CuPt-ordered GaAlAs2 [R3m] by HSE -> theoretical smallest direct gap 1.492 eV
BN [P-6m2], sheet, 1 layer by GLLB-SC -> theoretical smallest direct gap 7.890 eV [observed: BN (hexagonal (layered), P63/mmc): smallest direct gap 6.42 eV (film, 300 K, photocurrent excitation spectroscopy)]
HgCd2S2Se [P3m1] by HSEsol -> theoretical smallest direct gap 0.843 eV
MgZnSe2 [P3m1], (11-20) surface, 8.2 Å film by PBE0@PBE -> theoretical smallest direct gap 4.112 eV
Sn [P63/mmc], (0001) surface, 3.8 Å slab, dangling bonds saturated with H by rVV10 -> theoretical smallest direct gap 0.399 eV [observed: bulk Sn (α, Fd-3m): band gap 0.0 eV (300 K)]
PbSnSeTe [R3m], (11-20) surface, 6.6 Å slab by HSEsol -> theoretical smallest direct gap 0.901 eV
InGa2As3 [Imm2], (010) surface, 6.2 Å film by HSE03 -> theoretical smallest direct gap 1.328 eV
ZnSe, (110) surface, 15.9 Å slab by GGA-PBE -> theoretical smallest direct gap 1.630 eV [observed: bulk ZnSe (F-43m): band gap 2.7 eV (bulk)]
ordered K0.6Na0.4Cl [Immm], (010) surface, 12.1 Å slab by GGA-PBEsol -> theoretical smallest direct gap 4.965 eV
Tl2TiF6 [P-3m1], (11-20) surface, 5.9 Å film by r²SCAN -> theoretical smallest direct gap 4.220 eV
ordered Sn0.4Ge0.6Se0.2Te0.8 [Cm], (010) surface, 8.5 Å slab by HSE (remark: doubtful: the k-mesh, or the interpolation on it, may be too coarse) -> theoretical smallest direct gap 0.991 eV
PbZnSeTe [R3m], 2D form, 4 layers thick by LDA -> theoretical smallest direct gap 0.706 eV
In3P2As [Imm2], (100) surface, 8.3 Å slab by HSE06@PBE -> theoretical smallest direct gap 1.838 eV
ScInSe3 [P3m1] by LDA -> theoretical smallest direct gap 0.714 eV
rhombohedral MoS2, 2D form, thickness 1 layer by HSE06@PBE -> theoretical smallest direct gap 2.304 eV
1T-SnSSe, 2D form, 4 layers thick by HSE -> theoretical smallest direct gap 1.526 eV
Sb2STe2 [R3m], 2D form, thickness 1 layer by HSE03 -> theoretical smallest direct gap 1.090 eV
cubic SrF2, (110) surface, 16.3 Å slab by HSE06@PBE -> theoretical smallest direct gap 7.452 eV
LiSbO2 [P4mm], 2D form, 4 layers thick by rev-vdW-DF2 -> theoretical smallest direct gap 1.429 eV
BaSnS2 [P21/c], (010) surface, 6.0 Å film by HSE06@PBE -> theoretical smallest direct gap 2.693 eV [observed: bulk BaSnS2 (monoclinic, P21/c): band gap 2.4 eV]
wurtzite AlAs, (10-10) surface, 13.8 Å slab by HSE -> theoretical smallest direct gap 2.373 eV [observed: bulk AlAs (zincblende, F-43m): smallest direct gap 3.02 eV (300 K, earlier measurement quoted from literature)]
2H-SnS2 [P-3m1] by HSE06@PBE -> theoretical smallest direct gap 2.606 eV [observed: smallest direct gap 2.88 eV (CdI2 type (C6), direct transition, optical absorption)]
YTaO4 [P2/c] by PBE0@PBE -> theoretical smallest direct gap 7.212 eV [observed: YTaO4 (C2/c): optical gap 5.0 eV (single crystal, absorption edge from Tauc plots of polarized transmittance)]
antifluorite Mg2Sn [Fm-3m], (111) surface, 15.6 Å slab by r²SCAN -> theoretical smallest direct gap 1.423 eV [observed: bulk Mg2Sn (Fm-3m): smallest direct gap 1.2 eV]
InAlNSb [P3m1], (11-20) surface, 3.9 Å film by GGA-PBE -> theoretical smallest direct gap 1.540 eV
AlB2N3 [Cm], (010) surface, 5.3 Å slab by HSE06@PBE -> theoretical smallest direct gap 3.744 eV
GeSi3 [P2/m], (100) surface, 6.4 Å film, hydrogen-capped by HSE06@PBE -> theoretical smallest direct gap 2.083 eV
wurtzite ZnS [P63mc], (11-20) surface, 3.8 Å slab by r²SCAN -> theoretical smallest direct gap 3.646 eV [observed: bulk ZnS (2H, P63mc): band gap 3.91 eV (2 K, gap at Gamma)]
ZnTe, (110) surface, 4.4 Å slab by WC -> theoretical smallest direct gap 2.513 eV [observed: bulk ZnTe (F-43m): band gap 2.26 eV]
diamond cubic Si [Fd-3m], (111) surface, 6.3 Å film, hydrogen-capped by HSE -> theoretical smallest direct gap 2.755 eV [observed: bulk Si (Fd-3m): smallest direct gap 3.4 eV (300 K)]
ScInN2 [P3m1] by PW91 -> theoretical smallest direct gap 1.508 eV
romarchite (SnO), 2D form, 3 layers thick by PBEsol+D3(BJ) -> theoretical smallest direct gap 1.727 eV [observed: bulk SnO (P4/nmm): smallest direct gap 2.5 eV]